Calculated properties

Formula, Space group, observed, Functional, Mean atomic volume [Å³/atom]
TlWOCl4, C2/m, -, r²SCAN+U+rVV10, 23
CaRh₂Si₂ (calcium rhodium silicide), "I4/mmm, no. 139", -, r2SCAN meta-GGA, 17
FeTiO3, Cmcm, FeTiO3 (R-3): volume = 10.53 Å³/atom (diffraction), r²SCAN+U, 10
Ac₂NiMnO₆ (actinium nickel manganese oxide), "R-3, no. 148", -, HSE06 hybrid DFT, 12
Ni₃CuN (nickel copper nitride), "Pm-3m, no. 221", -, r2SCAN meta-GGA, 10
Li4CoMn3O8, C2/m, -, r²SCAN+U, 9
Ti₃Co₅B₂ (titanium cobalt boride), "P4/mbm, no. 127", volume = 10.95 Å³/atom (diffraction), r2SCAN meta-GGA, 11
OsO₂ (osmium dioxide), "C2/m, no. 12", OsO2 (P42/mnm): volume = 10.75 Å³/atom (diffraction), DFT (PBEsol), 10
CsCd2PBr2, P-4m2, -, r2SCAN meta-GGA, 33
LaCrS3, Pnma, -, r2SCAN meta-GGA, 21
CrThSe₃ (chromium thorium selenide), "Pnma, no. 62", -, r2SCAN meta-GGA, 24
CsNaCu2Se4, P-421m, -, r²SCAN+rVV10, 26
orthorhombic Cu₃SnS₄, -, -, DFT (PBE), 20
MgFeCrO₄ (magnesium iron chromium oxide), "Cmc2₁, no. 36", -, r2SCAN meta-GGA, 10
CsPdPO4, I4/mcm, -, r²SCAN+rVV10, 21
KB₅O₆(OH)₄, "Aea2, no. 41", "KB5O6(OH)4 (P21/c): volume = 10.09 Å³/atom (293 K, diffraction)", r²SCAN+rVV10, 13
CsBeF₃ (cesium beryllium fluoride), "Pnma, no. 62", volume = 18.54 Å³/atom (diffraction), r2SCAN meta-GGA, 18
HfVCN, "P4/nmm, no. 129", -, r2SCAN meta-GGA, 11
LiEuSb (lithium europium antimonide), "P-6m2, no. 187", -, r²SCAN+rVV10, 27
Ru₂MnGe (ruthenium manganese germanide), "Fm-3m, no. 225", -, r2SCAN meta-GGA, 13
CrV₂O₅ (chromium vanadium oxide), "C2/c, no. 15", -, r2SCAN meta-GGA, 10
tetragonal Rh₂MnSb, -, -, r2SCAN meta-GGA, 15
TaW₂B₂C, "Cmmm, no. 65", -, r2SCAN meta-GGA, 11
Mn3CoN, Pm-3m, -, r2SCAN meta-GGA, 12
LiCl·H₂O, "Pmma, no. 51", "LiH2ClO (Cmcm): volume = 11.26 Å³/atom (173 K, diffraction)", r²SCAN+D4, 11
CsRb₂TlSe₂ (cesium rubidium thallium selenide), "P2₁/m, no. 11", -, r²SCAN+rVV10, 37
CsNaCrO₄ (cesium sodium chromium oxide), "P3, no. 143", -, r2SCAN meta-GGA, 17
defect chalcopyrite HgAl₂Se₄, "I-4, no. 82", volume = 24.99 Å³/atom (diffraction), r2SCAN meta-GGA, 26
YMnGa, Amm2, -, r2SCAN meta-GGA, 21
chalcopyrite silver aluminum selenide, "I-42d, no. 122", volume = 23.83 Å³/atom (diffraction), HSE06 hybrid DFT, 25
La3SbSe6, Pm, -, r²SCAN+D4, 34
SnS₈ (tin sulfide), "I-4, no. 82", -, DFT (PBE), 36